First-principles data

Hf<sub>2</sub>Mo<sub>2</sub>C<sub>3</sub> (R-3m, no. 166) by r2SCAN => enthalpy of formation -0.6 eV/atom
ReGaGe (P4/nmm, no. 129) by r2SCAN => magnetic moment 0.0 Bohr magnetons per atom
CuIn<sub>3</sub>Se<sub>5</sub> (P1, no. 1) by r2SCAN+rVV10 => mean atomic volume 27 Å3/atom
LaNi<sub>4</sub>Bi<sub>12</sub> (Im-3, no. 204) by r2SCAN+rVV10 => D<sub>calc</sub> 10.75 g/cm³, ΔE vs. competing phases 32 meV/atom, energy of cohesion 3.33 eV/atom, DOS at the Fermi level 0.62 per eV per atom
ilmenite-type ZnSnO3 (R-3) by HSE06 => calculated VBM–CBM gap 3.4 eV; vs expt.: band gap 3.7 eV (powder, optical absorption)
Ti<sub>6</sub>ZnSn (Pm-3, no. 200) by r2SCAN => magnetic moment 0.0 Bohr magnetons per atom
Ca<sub>3</sub>Ag<sub>3</sub>Zn<sub>8</sub>(0 1 1) surface (Immm, no. 71) by r2SCAN+rVV10 => E<sub>surf</sub> 1.1 J m⁻²
CaIrO3-type Fe<sub>2</sub>O<sub>3</sub> by r2SCAN+U+rVV10 => enthalpy of formation -1.5 eV/atom; vs expt.: Fe2O3 (R-3c): formation enthalpy -825.5 kJ/mol, or -1.711 eV/atom (298 K)
ZnGeO<sub>3</sub> (C2/c, no. 15) by a fit to the RPA's screening (on r2SCAN's bands) => reciprocal screening length 1.42 Å⁻¹
MnNi<sub>4</sub>Ga<sub>3</sub> (R-3m, no. 166) by r2SCAN => mean atomic volume 12 Å3/atom
Gd2Si4CN6 (P21/c) by r2SCAN (remark: the magnetic order is undecided) => maximum magnetic moment on an individual atom 6.88 Bohr magnetons, magnetic polarization J 0.00 T, energy advantage of parallel spin alignment over the best alternative arrangement -1 meV per magnetic atom
TaAsO<sub>4</sub> (Pnna, no. 52) by DD-r2SCANH with spin-orbit coupling => calculated VBM–CBM gap 4.9 eV
Rh<sub>6</sub>Ga<sub>19</sub> (C2/m, no. 12) by r2SCAN => mean atomic volume 16 Å3/atom
SrTiO3 (R-3) by r2SCAN => shear modulus G 54 GPa, modulus of elasticity 143 GPa; vs expt.: SrTiO3 (Pm-3m): shear modulus 116.8 GPa, Young's modulus 285 GPa
Ag<sub>2</sub>TeBr<sub>6</sub> (P2<sub>1</sub>/c, no. 14) by r2SCAN+rVV10 => K<sub>0</sub> 22 GPa
GaAlTe<sub>3</sub> (Cc, no. 9) by the study of doping limits (r2SCAN, against HSE06's band edges) => upper limit of the Fermi level under n-type doping, measured down from the CBM 0.02 eV
Sr<sub>16</sub>Mn<sub>7</sub>ZrMo<sub>8</sub>O<sub>48</sub> (P-1, no. 2) by r2SCAN+U => calculated VBM–CBM gap 0.5 eV
Y6Se3S2 (R-3m) by r2SCAN => mean atomic volume 24 Å3/atom
ScAl<sub>7</sub>N<sub>8</sub> (Cm, no. 8) by r2SCAN => enthalpy of formation -1.6 eV/atom
MoCl<sub>3</sub> (P-31c, no. 163) by r2SCAN+U+rVV10 => mean atomic volume 24 Å3/atom; vs expt.: MoCl3 (C2/c): volume 22.32 Å³/atom (diffraction)
tetragonal Na2HgSnTe4(131) surface (I-4) by r2SCAN+rVV10 (remark: perhaps lowered by a distortion) => E<sub>surf</sub> 0.3 J m⁻²
Sm3Ni6Ga2 (Im-3m) by r2SCAN => enthalpy of formation -0.5 eV/atom
Cu<sub>2</sub>VO<sub>3</sub>(AsO<sub>4</sub>) (P-1, no. 2), (1 0 -1) surface by r2SCAN+U+rVV10 (remark: perhaps lowered by a distortion) => E<sub>surf</sub> 0.7 J m⁻²
K3DyAs2S8 (C2/c), interstitial Ca by the study of a defect (r2SCAN+rVV10, against HSE06's band edges) => defect formation energy for a midgap Fermi level, minimized over the allowed atomic chemical potentials 2.39 eV, formation energy of the interstitial with the Fermi level at midgap, referenced to the pure element -2.55 eV